First-principles data

Task: estimate the DFT (PBEsol) result for Y2Sc2Ge2N (space group I4/mmm, tetragonal).
Answer: ΔE_f -1.28 eV atom⁻¹

Q: What does MACE-MPA-0 (machine-learned potential) give for Pt2Al3 (space group P-3m1, trigonal)?
A: The ΔE_f is -0.99 eV atom⁻¹.
When it is measured, the formation enthalpy is -475 kJ/mol (quoted from the de Boer and Pretorius compilations).

Q: What does r2SCAN+rVV10 give for LuNi2P2 (space group P-3m1)?
A: The ΔE_f is -1.01 eV atom⁻¹.

Q: What does MACE-MPA-0 (machine-learned potential) give for In3Al2P2Sb3 (space group R3m, rhombohedral)?
A: The ΔE_f is -0.14 eV atom⁻¹.

Q: What does TM give for MgZnGe2As4 (space group I-4)?
A: The ΔE_f is -0.16 eV atom⁻¹.

Task: estimate the HSE06 hybrid DFT result for RbAgPo (space group P4/nmm, tetragonal).
Answer: ΔE_f -0.62 eV atom⁻¹

Q: What does r2SCAN meta-GGA give for Cu3AuAg8 (space group C2/m, monoclinic)?
A: The ΔE_f is 0.07 eV atom⁻¹.

Q: What does mBEEF give for Ta2NbW3C3 (space group P3m1) (remark: doubtful: it includes the strain energy of another functional's geometry)?
A: The ΔE_f is -0.28 eV atom⁻¹.

Task: estimate the SCAN result for ZnFeP2O7 (space group P1) (remark: doubtful: it includes the strain energy of another functional's geometry).
Answer: ΔE_f -2.20 eV atom⁻¹

Task: estimate the HSE06 hybrid DFT result for TaNbRuN3 (space group Amm2, orthorhombic) (remark: doubtful: it includes the strain energy of another functional's geometry).
Answer: ΔE_f -0.59 eV atom⁻¹

Q: What does DFT (PBEsol) give for Sn3Ge11 (space group R3m)?
A: The ΔE_f is 0.04 eV atom⁻¹.

Q: What does WC give for Hf3Ru2Cu (space group P4/mmm, tetragonal) (remark: doubtful: it includes the strain energy of another functional's geometry)?
A: The ΔE_f is -0.56 eV atom⁻¹.

Q: What does DFT (PBEsol) give for Zn2TiO4 (space group Imma)?
A: The ΔE_f is -2.15 eV atom⁻¹.
Measurements on Zn2TiO4 (spinel, Fd-3m) find a formation enthalpy of -1652.1 kJ/mol (298.15 K).

Q: What does WC give for In4GeSb2Te (space group I-42m, tetragonal) (remark: doubtful: it includes the strain energy of another functional's geometry)?
A: The ΔE_f is -0.09 eV atom⁻¹.

Task: estimate the HSE06 hybrid DFT result for LaCuPdAu (space group Pmmm, orthorhombic) (remark: doubtful: it includes the strain energy of another functional's geometry).
Answer: ΔE_f -0.40 eV atom⁻¹

Q: What does DFT-LDA give for Zr3N (space group P6_322, hexagonal)?
A: The ΔE_f is -1.25 eV atom⁻¹.